Experiment gives Sb (R-3m) a volume of 30.21 Å³/atom (299 K, diffraction). bcc Sb was studied in PBE+D3(BJ), where its volume equals 25.6 Å³ per atom.
SnGeSiS6 (Cc) (at 1 GPa) was studied in DFT-LDA, where its conduction-band effective mass equals 0.43 m0.
VTiO4 (P21/m, monoclinic) ((100)-plane biaxial strain: -4.5%) was studied in PBE+U (remark: doubtful: the cell's symmetry or starting geometry may have kept it from a lower structure), where its conduction-band effective mass equals 1.38 m0.
Experiment gives AlP (F-43m) a bulk modulus of 95 GPa. Within PBE+D3(BJ), AlP (R-3m, rhombohedral) is found to have a bulk modulus K of 80 GPa.
Measurements on SnO2 (P42/mnm) find a volume of 11.92 Å³/atom (diffraction). SnO2 (Fd-3m) was studied in rigid-ion Morse (force field), where its volume equals 29.0 Å³ per atom.
Zn4CdMgO6 (P2/m, monoclinic) was studied in GGA-PBEsol, where its volume equals 10.3 Å³ per atom.
AlPtMo6 (P-4m2, tetragonal) (uniaxially strained by +3% along [100]) was studied in GGA-PBEsol, where its electronic DOS in a window of about ±0.4 eV centered on the Fermi energy equals 0.756 states/eV per atom, its strain energy per atom equals 16.20 meV/atom and its uniaxial stress (+ tensile, − compressive) equals 11.32 GPa.
Within PET-OMAD-S (machine-learned potential), InScSn2 (Fm-3m, cubic) is found to have an elastic stiffness c11 of 6.88 GPa, an elastic stiffness c12 of 81.24 GPa and an elastic stiffness c44 of 8.65 GPa.